{"formula": "CuGaSSe", "sg": "P3m1", "xc": "PBEsol", "length of lattice vector a [Å]": 3.867, "lattice parameter c [Å]": 6.321}
{"formula": "InGaAlP3", "sg": "P3m1", "xc": "PBE0@PBE", "calculated band-gap energy [eV]": 2.46}
{"formula": "(11-20) MgSnAs2 surface", "sg": "R3m", "case": "film 8.6 angstroms in thickness", "xc": "PBE", "E_vac − E_CBM [eV]": 4.46}
{"formula": "(10-11) elemental silicon-XII surface", "case": "15.1 Å film with H-terminated surfaces", "xc": "PBE", "E_vac − E_CBM [eV]": 3.99}
{"formula": "HfSnSi2O8", "sg": "I-4m2", "case": "neutral vacancy on the O sublattice (3-fold site), 36 atoms/cell", "xc": "MS2", "calculated widest DOS gap near the Fermi level EF [eV]": 2.276, "calculated energy separation between the highest filled and lowest empty states [eV]": 2.276}
{"formula": "ordered NbAs0.5P0.5", "sg": "Imm2", "xc": "r²SCAN+SOC", "density of electronic states g(E) within roughly 0.4 eV on either side of the Fermi level [states/eV per atom]": 0.246}
{"formula": "Hf2TaS5Se", "sg": "Cm", "case": "sheet, 2 layers", "xc": "r2SCAN", "remark": "doubtful", "WF [eV]": 5.16}
{"formula": "maslovite (PtBiTe)", "case": "(001) slab, film 6.8 angstroms in thickness", "xc": "optB88-vdW", "remark": "doubtful: it includes the strain energy of another functional's geometry", "surface formation energy [J m-2]": 0.60}
{"formula": "(0001) beta-germanium(IV) nitride surface", "case": "film 4.7 angstroms in thickness", "xc": "MACE-MPA-0 (machine-learned potential)", "surface formation energy [J m-2]": 1.72}
{"formula": "Re3Co", "sg": "P63/mmc", "case": "(10-10) surface, 13.8 Å film", "xc": "PBEsol", "remark": "doubtful: it includes the strain energy of another functional's geometry", "surface formation energy [J m-2]": 3.82}
{"formula": "(010) Ta2WMo2 surface", "sg": "Fmmm", "case": "film 4.6 angstroms in thickness", "xc": "PBEsol", "average distance from each atom to its closest neighbor [Å]": 2.607, "slab thickness between the outermost nuclei [Å]": 2.325, "closest atom–atom distance [Å]": 2.494}
{"formula": "tin(IV) selenide", "sg": "Fd-3m", "measured": "SnSe2 (1T layered hexagonal (trigonal), P-3m1): band gap 1.21 eV (77.6 K, scanning tunneling spectroscopy)", "xc": "HSE06@PBE", "calculated band-gap energy [eV]": 0.94}
{"formula": "indium(I) tetrafluoroborate", "sg": "Pnma", "case": "neutral vacancy on the F sublattice (site 1 of 3), 24 atoms/cell", "xc": "revPBE", "calculated widest DOS gap near the Fermi level EF [eV]": 2.140, "calculated energy separation between the highest filled and lowest empty states [eV]": 0.932}
{"formula": "ordered Hg0.75Zn0.25Te", "sg": "P-4m2", "case": "Cu at the Hg position (site 2 of 2), Cu doping level: 8.33%", "xc": "LDA", "length of lattice vector a [Å]": 4.404, "lattice parameter c [Å]": 12.66, "average of the 4 shortest interatomic distances from the doping site [Å]": 2.511, "per-atom volume change ΔV/V0 [%]": -2.541}
{"formula": "ordered Sc0.5Al0.5N", "sg": "R-3m", "xc": "SCAN", "calculated band-gap energy [eV]": 1.25}
{"formula": "antimony(III) sulfide", "sg": "R-3m", "case": "neutral vacancy on the Sb sublattice, -0.5% biaxial (0001) strain, 35-atom supercell, Sb-rich conditions", "xc": "PET-OMat-S+D3(BJ) (machine-learned potential)", "formation energy [eV]": 1.32}
{"formula": "GaAl3O6", "sg": "R3", "measured": "GaAl3O6 (alloy, R-3c): band gap 7.88 eV (film, XPS energy-loss onset)", "xc": "WC", "calculated widest DOS gap near the Fermi level EF [eV]": 4.788, "calculated energy separation between the highest filled and lowest empty states [eV]": 4.788}
{"formula": "MgZnCd2O4", "sg": "Pm", "xc": "mBJ", "conduction-band effective mass [mₑ]": 0.35}
{"formula": "TaWMo2P4", "sg": "Cm", "case": "neutral P interstitial, 24 atoms/cell", "xc": "PBE", "maximum host-atom displacement Δr_max [Å]": 0.335}
{"formula": "w-boron nitride", "sg": "P63mc", "case": "C at the N position, site fraction 1/24", "xc": "PBEsol", "length of lattice vector a [Å]": 2.547, "lattice parameter c [Å]": 4.217, "average of the 4 shortest interatomic distances from the doping site [Å]": 1.577, "per-atom volume change ΔV/V0 [%]": 0.609}
{"formula": "(100) aluminum orthophosphate surface", "sg": "I-4", "case": "film 10.1 angstroms in thickness", "xc": "HSE06@PBE", "calculated minimum direct band gap [eV]": 5.763}
{"formula": "AgBiMo2O8", "sg": "I-4", "xc": "rVV10+U", "remark": "doubtful", "orientationally averaged effective hole mass (harmonic average) [mₑ]": 7.274}
{"formula": "(11-20) MgCdSSe surface", "sg": "P3m1", "case": "film 6.3 angstroms in thickness", "xc": "PBEsol", "valence band maximum below the vacuum level [eV]": 6.14}
{"formula": "Pt2BiP3", "sg": "P21", "xc": "PET-OMat-S (machine-learned potential)", "bulk modulus B0 [GPa]": 139}